Within optB86b-vdW, YReOs2Si2 (space group #65) (pressure: 3 GPa) is found to have a V/N of 16 Å³ per atom.
Within PBE, cubic manganese hexafluorozirconate is found to have a largest on-site spin moment of 4.474 Bohr magnetons.
ZrSi5C3Ge3 (space group #156) was studied in PET-OMat-S (machine-learned potential), where its V/N equals 15 Å³ per atom.
WMoSe4 (space group P-6m2) (+1% biaxial strain in the (0001) plane) was studied in PBE+D3(BJ), where its a equals 3.312 angstrom, its cell parameter along the c axis equals 12.71 angstrom, its density equals 8.192 g/cm^3, its average nearest-neighbour interatomic distance equals 2.538 angstrom, its shortest center-to-vertex distance in the Mo coordination polyhedron equals 2.534 angstrom and its distance from molybdenum to the furthest atom in its first coordination sphere equals 2.534 angstrom.
Within LDA, InBNP (space group #187) is found to have a compression modulus of 74 GPa.
Within non-SCC DFTB (tight binding), alpha-quartz silica (space group #154) is found to have an energy relative to the rutile phase of -164.2 meV/atom.
Lu4O3Te3 (space group #8) was studied in PBE, where its density equals 7.907 g/cm^3, its average nearest-neighbour interatomic distance equals 2.391 angstrom, its a equals 16.05 angstrom, its unit-cell edge length b equals 4.024 angstrom, its cell parameter along the c axis equals 7.926 angstrom and its conventional unit cell angle β equals 111.9 °.
BN (space group Fmm2) was studied in vdW-DF-cx, where its V/N equals 9 Å³ per atom. In experiments on BN (F-43m), the volume is 5.91 Å³/atom (diffraction).
wurtzite gallium arsenide (space group #186) was studied in optB88-vdW (remark: doubtful), where its c44 equals 27.61 GPa, its ν (Hill average) equals 0.243, its empirical-model Hv equals 5.360 GPa, its longitudinal sound velocity v_l (polycrystalline) equals 4.590 km s⁻¹, its speed of sound (shear waves, polycrystal) equals 2.675 km s⁻¹ and its Debye temperature from elastic wave velocities equals 305.4 K. Experimentally, GaAs (F-43m) has a Poisson's ratio of 0.244 (isotropic average of measured elastic constants), a longitudinal speed of sound of 5.12 km/s and a transverse speed of sound of 3.35 km/s (300 K). Experimentally, GaAs (cubic, F-43m) has a Debye temperature of 344 K. Experimentally, GaAs (phase not stated) has a Knoop hardness of 750 kgf/mm² (single crystal, 25 g indentation load).
AgInCuSn (space group Pmn21) was studied in WC, where its calculated VBM–CBM gap equals 0.0 eV.
InAl5PAs5 (space group #8) was studied in GFN1-xTB (tight binding) (remark: without LO-TO splitting), where its top zone-centre optical mode equals 411 cm-1.
Within r²SCAN, In2AlAs3 (space group #156) is found to have a lowest Γ-point phonon frequency excluding acoustic modes (imaginary reported as negative) of 41.98 cm-1.
Cs2MnCuI6 (space group #164) was studied in PBE, where its net spin moment equals 0.4 Bohr magnetons per atom.
Within r2SCAN+D3(BJ), 6H-germanium carbide (P63mc symmetry prior to optimization) is found to have a calculated E_g (direct) of 3.600 eV.
TiSiC2 (space group #156) was studied in PET-OMat-S (machine-learned potential), where its enthalpy of formation equals -0.1 eV/atom.
Within PBE0, CaSrTi2O6 (space group #38) (under biaxial strain of -3% in the (001) plane, other dimensions fixed) is found to have a calculated VBM–CBM gap of 4.3 eV.
Within vdW-DF-cx, TiVSi4 (space group #38) (biaxial ε_∥ = +2.4%, (010) plane) is found to have a DOS near E_F (about ±0.2 eV) of 0.509 states/eV per atom.
Within Stillinger-Weber (force field), ordered ZnSe0.5Te0.5 (space group #156) (pressure: 2 GPa) is found to have a lowest Γ-point phonon frequency excluding acoustic modes (imaginary reported as negative) of 76.54 cm-1.
Within PBE, Ta3Co2NiB (space group #227) is found to have an enthalpy of formation of -0.3 eV/atom.
Sb2SSe2 (space group #156) (pressure: 3 GPa) was studied in LDA+SOC (remark: doubtful: the gap is so narrow that the bands may be crossed or inverted), where its calculated E_g (direct) equals 0.069 eV. Experiment gives Sb2SSe2 (alloy, Pnma) a band gap of 1.25 eV (nanostructure, optical absorption).
L12 CoNi3 (space group Pm-3m) was studied in WC, where its calculated VBM–CBM gap equals 0.0 eV.
nickeline (nickel arsenide) (space group #194) was studied in PET-MAD-S 1.6 (machine-learned potential), where its lowest Γ-point phonon frequency excluding acoustic modes (imaginary reported as negative) equals 113.6 cm-1.
Within PET-MAD-S 1.6 (machine-learned potential), Au3Zn2 (space group #166) is found to have a compression modulus of 105 GPa.
aluminum nitride (space group #194) was studied in rev-vdW-DF2, where its density equals 2.197 g/cm^3, its average nearest-neighbour interatomic distance equals 1.807 angstrom, its a equals 3.129 angstrom, its cell parameter along the c axis equals 7.306 angstrom and its mean distance d_avg of the 3 nearest atoms from the Al site equals 1.807 angstrom. When AlN (graphite-like (g-AlN), P63/mmc) is measured, a = 3.08 Å (film, few-monolayer epitaxial layer on nitrided Si(111)). When AlN (hexagonal, P63mc) is measured, the density is 3.25 g/cm³ (293 K).
β-magnesium chloride (space group #164) (under biaxial strain of +1.5% in the (0001) plane, other dimensions fixed) was studied in PET-OMat-S+D3(BJ) (machine-learned potential), where its strain-induced change in total energy equals 2.726 meV/atom and its mean in-plane stress (negative in compression) equals 1.303 GPa.
AgLi6BiO6 (space group #166) was studied in revPBE+D3(BJ) (remark: doubtful: it includes the strain energy of another functional's geometry), where its enthalpy of formation equals -1.5 eV/atom.
CdHg2Se3 (space group #156) was studied in Stillinger-Weber (force field), where its Voigt–Reuss–Hill shear modulus equals 22.50 GPa, its VRH Young's modulus equals 59.03 GPa, its c11 equals 85.13 GPa, its c12 equals 37.19 GPa, its c13 equals 34.50 GPa and its c33 equals 87.90 GPa.
Within PBE, Nb2RuC (space group #194) is found to have a density of 8.938 g/cm^3, an average nearest-neighbour interatomic distance of 2.327 angstrom, an a of 3.072 angstrom, a cell parameter along the c axis of 13.59 angstrom and a mean distance d_avg of the 12 nearest atoms from the Ru site of 2.923 angstrom.
Within vdW-DF, super-tetragonal bismuth ferrite (under biaxial strain of +1.6% in the (001) plane, other dimensions fixed) is found to have a net spin moment of 0.0 Bohr magnetons per atom. Experimentally, BiFeO3 (perovskite) has a saturation moment per atom of 0.01 μB (in a saturating field, 5 K, weak ferromagnetism of canted antiferromagnet, epitaxial film, SQUID magnetometry).
Within SevenNet-0+D3(BJ) (machine-learned potential), Ag3Cl2F (space group #139) is found to have a V/N of 19 Å³ per atom.
Y2PdZnSn4 (space group P4/mmm) was studied in LDA, where its DOS near E_F (about ±0.2 eV) equals 0.428 states/eV per atom.
Within PBEsol, Pt2PdCoSi4 (space group #6) is found to have a density of 9.983 g/cm^3, an average nearest-neighbour interatomic distance of 2.351 angstrom, an a of 5.384 angstrom, a unit-cell edge length b of 3.484 angstrom, a cell parameter along the c axis of 5.922 angstrom and a conventional unit cell angle β of 90.27 °.